crystal	symmetry	functional	remark	calculated band-gap energy [eV]	experiment
KNiPS₄	P4₂/mnm	DFT-HSE06	-	2.9	-
ThHfN2Se	P21/m	DFT-r2SCAN	-	2.5	-
LiSnSbCl₆	P312	r2SCAN+rVV10	-	2.3	-
K2CdZnCl6	R-3	r2SCAN+rVV10	-	3.0	-
TmTe₂	P4/nmm	DFT-HSE06	4f levels left out	0.0	-
Ca₂MgSbAs	Cmc2₁	DFT-HSE06	-	1.6	-
ordered SrZr₀.₂Ti₀.₈O₃	R3̄m	DFT-HSE06	-	3.5	SrZr0.2Ti0.8O3 (alloy, Pm-3m): band gap = 3.19 eV (nanostructure, UV-visible absorption onset)
K3Dy2YTe6	C2/m	DFT-HSE06	4f levels left out	1.9	-
YCuAl₃	I4mm	DFT-r2SCAN	-	0.0	-
Au₂GeTe₂	P2₁/c	DFT-HSE06	-	0.7	-
CaMg(SO₄)₂	P3̄m1	DFT-HSE06	-	7.8	-
MnNbO₃	P1̄	GW (G0W0@r2SCAN)	-	1.6	-
KCrVBr6	P-31c	DFT-HSE06	-	1.8	-
La₃SnO	C2/m	r2SCAN+rVV10	-	0.0	-
GeSi₂As₄	I4̄2m	DFT-r2SCAN	-	0.3	-
C14H20N2O4	C2/c	DFT-HSE06	-	4.3	-
SrGe₇P₁₂	R3̄	DFT-HSE06	-	1.6	-
RbPb₂LaCl₈	Pmmm	DFT-HSE06	-	4.4	-
Na₄VS₄	I4̄2m	DFT-HSE06	-	2.0	-
KCu₃F₈	C2/m	DFT-HSE06	-	2.7	-
Ce(CN2)Cl	P21/m	DFT-HSE06	-	4.2	-
Tl2CuMnCl6	I4/m	DFT-HSE06	-	1.6	-
CsTiI₂Cl	Cmcm	DFT-HSE06	-	2.7	-
β-TeO₃	-	DFT-HSE06	-	2.9	optical gap = 3.1 eV (at an unstated temperature, by diffuse reflectance)